compound  space group  system  functional  remark  result  experiment
Ag6LiNa  C2/m  -  PBE  -  lattice parameter along the a axis 9.458 angstrom; unit cell dimension b 4.111 angstrom; length of lattice vector c 8.295 angstrom  -
Hf3ZrO8  I-42m  Si substituting for Hf (site 2 of 2), 8.33% Si  PBEsol  -  lattice parameter along the a axis 5.025 angstrom; length of lattice vector c 10.24 angstrom; mean dopant-site bond length (CN = 4) 1.695 angstrom; ΔV_atom/V_atom -0.879 %  -
GeSi  Cm  -  PBEsol  -  lattice parameter along the a axis 6.809 angstrom; unit cell dimension b 3.934 angstrom; length of lattice vector c 16.17 angstrom  -
Ba2SrTi3O9  P4mm  Zr substituting for Ti (site 2 of 3), 1 in 6  PBE  -  lattice parameter along the a axis 4.056 angstrom; length of lattice vector c 12.18 angstrom; mean dopant-site bond length (CN = 5) 2.092 angstrom; ΔV_atom/V_atom 2.398 %  -
HfO8Si2Sn  I-4m2  substitutional Al on the Si site (site 2 of 2), 1 out of 6  PBEsol  -  lattice parameter along the a axis 6.562 angstrom; length of lattice vector c 6.057 angstrom; mean dopant-site bond length (CN = 4) 1.733 angstrom; ΔV_atom/V_atom 1.353 %  -
F4MgZn  Cmmm  substitutional Li on the Zn site, 1 out of 4  PBE  -  lattice parameter along the a axis 6.691 angstrom; unit cell dimension b 6.710 angstrom; length of lattice vector c 3.090 angstrom; mean dopant-site bond length (CN = 6) 2.067 angstrom; ΔV_atom/V_atom -1.791 %  -
AgLaPbSb  P4/nmm  substitutional Zn on the Ag site, 1 out of 8  PBE  -  lattice parameter along the a axis 4.657 angstrom; length of lattice vector c 10.13 angstrom; mean dopant-site bond length (CN = 12) 3.233 angstrom; ΔV_atom/V_atom -0.293 %  -
AsGaIn3N3  Pm  -  r²SCAN  -  lattice parameter along the a axis 6.101 angstrom; unit cell dimension b 3.573 angstrom; length of lattice vector c 6.303 angstrom; conventional unit cell angle β 90.29 deg  -
body-centered tetragonal indium  -  Cd at a substitutional site, 1 out of 27  r²SCAN  doubtful: the k-mesh, or the interpolation on it, may be too coarse  lattice parameter along the a axis 3.414 angstrom; length of lattice vector c 4.485 angstrom  -
PdZnAl4  R-3m  -  PBEsol  -  lattice parameter along the a axis 4.161 angstrom; length of lattice vector c 20.58 angstrom; crystallographic density D_x 4.517 g cm⁻³; mean NN distance 2.531 angstrom; minimum interatomic distance 2.512 angstrom  -
O4SiSn  I4_1/amd  -  PBE  -  lattice parameter along the a axis 6.569 angstrom; length of lattice vector c 6.124 angstrom  -
C7NbSi6  R3m  -  r²SCAN  -  lattice parameter along the a axis 3.113 angstrom; length of lattice vector c 54.49 angstrom  -
PtSSe  -  substitutional P on the Se site in a sheet, 1 out of 12  PBEsol  -  lattice parameter along the a axis 3.622 angstrom; thickness between the outermost atoms 2.574 angstrom; mean dopant-site bond length (CN = 3) 2.308 angstrom; change in the in-plane area per atom 0.395 %  -
TaNb2MoAs8  Cm  Al substituting for As (next to 3 Nb and 2 Ta), 12.5% Al  PBEsol  -  lattice parameter along the a axis 13.64 angstrom; unit cell dimension b 3.297 angstrom; length of lattice vector c 9.399 angstrom; mean dopant-site bond length (CN = 5) 2.808 angstrom; ΔV_atom/V_atom 0.245 %  -
Co2In9K  P6/mmm  substitutional Fe on the Co site, 1 out of 4  PBEsol  -  lattice parameter along the a axis 8.731 angstrom; length of lattice vector c 4.189 angstrom; mean dopant-site bond length (CN = 9) 2.713 angstrom; ΔV_atom/V_atom 0.399 %  -
Al3GaN4  P-42m  substitutional Sn on the Ga site, -3% biaxial strain in the (001) plane, 1/4 doping  PBEsol  -  lattice parameter along the a axis 4.275 angstrom; length of lattice vector c 4.607 angstrom; mean dopant-site bond length (CN = 4) 2.046 angstrom; ΔV_atom/V_atom 1.396 %  -
TiNiSi2  P4/mmm  -  PBEsol  -  lattice parameter along the a axis 3.769 angstrom; length of lattice vector c 3.500 angstrom  -
Mg3FeB8  Cmmm  Cu substituting for Mg (site 2 of 2), 1 in 6  PBE  -  lattice parameter along the a axis 6.722 angstrom; unit cell dimension b 10.48 angstrom; length of lattice vector c 3.016 angstrom; mean dopant-site bond length (CN = 12) 2.429 angstrom; ΔV_atom/V_atom -0.950 %  -
TiNiGa  P-62m  -  PBEsol  -  lattice parameter along the a axis 6.705 angstrom; length of lattice vector c 3.105 angstrom; crystallographic density D_x 7.263 g cm⁻³; mean NN distance 2.474 angstrom; minimum interatomic distance 2.399 angstrom  a = 6.798, c = 3.167 Å (diffraction)
Br2Hg3SSe  C2  substitutional Al on the Hg site (site 4 of 4), 8.33% Al-doped  PBE  -  lattice parameter along the a axis 13.19 angstrom; unit cell dimension b 10.22 angstrom; length of lattice vector c 9.012 angstrom; mean dopant-site bond length (CN = 2) 2.316 angstrom; ΔV_atom/V_atom 3.088 %  -
LaNiZn  P31m  substitutional Fe on the Ni site (6-fold site), 1 out of 9  PBEsol  -  lattice parameter along the a axis 7.130 angstrom; length of lattice vector c 3.892 angstrom; mean dopant-site bond length (CN = 6) 2.537 angstrom; ΔV_atom/V_atom 0.264 %  -
CdHgSTe  R3m  substitutional Se on the Te site, 1 out of 7  PBEsol  -  lattice parameter along the a axis 4.350 angstrom; length of lattice vector c 21.32 angstrom; mean dopant-site bond length (CN = 4) 2.631 angstrom; ΔV_atom/V_atom -1.421 %  -
Ag2Mo3Pt2W  Pm  -  PBEsol  -  lattice parameter along the a axis 5.571 angstrom; unit cell dimension b 4.503 angstrom; length of lattice vector c 5.590 angstrom; conventional unit cell angle β 118.5 deg  -
BeS2  Cccm  substitutional Lu on the Be site, doped with 25% lutetium and biaxially strained by +4.5% in the (001) plane  PBEsol  -  lattice parameter along the a axis 5.630 angstrom; unit cell dimension b 7.823 angstrom; length of lattice vector c 6.450 angstrom; mean dopant-site bond length (CN = 4) 2.490 angstrom; ΔV_atom/V_atom 8.852 %  -
Pt2Rh  P-3m1  substitutional Pd on the Rh site, biaxially strained by +1.5% in the (0001) plane ({111} in cubic notation), 25% replaced by palladium  PBE  -  lattice parameter along the a axis 2.819 angstrom; length of lattice vector c 6.720 angstrom; mean dopant-site bond length (CN = 12) 2.791 angstrom; ΔV_atom/V_atom 0.401 %  -
RuTi  R-3m  -  PBEsol  -  lattice parameter along the a axis 4.304 angstrom; length of lattice vector c 5.277 angstrom; crystallographic density D_x 8.764 g cm⁻³; mean NN distance 2.636 angstrom; mean nearest-neighbour (NN) distance of titanium for a coordination number of 8 2.637 angstrom  -
TiMoSeTe3  P3m1  -  rev-vdW-DF2  -  lattice parameter along the a axis 3.573 angstrom  -
MnS2Zn  P3m1  substitutional Fe on the Mn site, 1 out of 9  PBEsol  not the ground state  lattice parameter along the a axis 3.833 angstrom; length of lattice vector c 6.307 angstrom; mean dopant-site bond length (CN = 4) 2.312 angstrom; ΔV_atom/V_atom -0.967 %  -
GeO8Si2Sn  C2/m  -  PBEsol  -  lattice parameter along the a axis 8.757 angstrom; unit cell dimension b 5.760 angstrom; length of lattice vector c 4.409 angstrom  -
GaInO3  R3c  -  PBEsol  -  lattice parameter along the a axis 5.261 angstrom; length of lattice vector c 13.80 angstrom  -
Ge3Sn  P3m1  substitutional Al on the Ge site (next to 1 Ge and 3 Sn), 1 out of 27  PBE  -  lattice parameter along the a axis 4.210 angstrom; length of lattice vector c 7.007 angstrom; mean dopant-site bond length (CN = 4) 2.597 angstrom; ΔV_atom/V_atom 0.060 %  -
PtSTe3Ti  Pm  substitutional Se on the Te site (site 2 of 3), 1 out of 12  PBE+D3(BJ)  -  lattice parameter along the a axis 5.931 angstrom; unit cell dimension b 3.745 angstrom; length of lattice vector c 6.220 angstrom; mean dopant-site bond length (CN = 3) 2.595 angstrom; ΔV_atom/V_atom -1.204 %  -